Calculated properties

Q: What does r²SCAN+rVV10 give for a neutral selenium antisite on the silver site in chalcopyrite silver indium selenide [I4̄2d] (32-atom cell)?
A: The net spin moment of the cell is 1 μB and the largest spin moment on one atom is 0.360 μB.

Q: What does DFT-PBE give for a (112̄0) slab of CdSiNSb [P3m1] (9.8 Å film)?
A: The surface energy is 0.29 J/m2.

Task: estimate the PBE+D2 result for a (101̄0) slab of delta′-niobium nitride [P6₃/mmc] (10.3 Å film).
Answer: work function 3.69 eV
When NbN (phase not stated) is measured, the work function is 3.92 eV.

Q: What does HSE06@PBE give for a two-dimensional crystal of ZrS₂ (zirconium disulfide) [P3̄m1] (1 layer)?
A: The calculated band gap is 2.10 eV.
Experimentally, bulk ZrS2 (1T octahedral layered, P-3m1) has a band gap of 1.68 eV.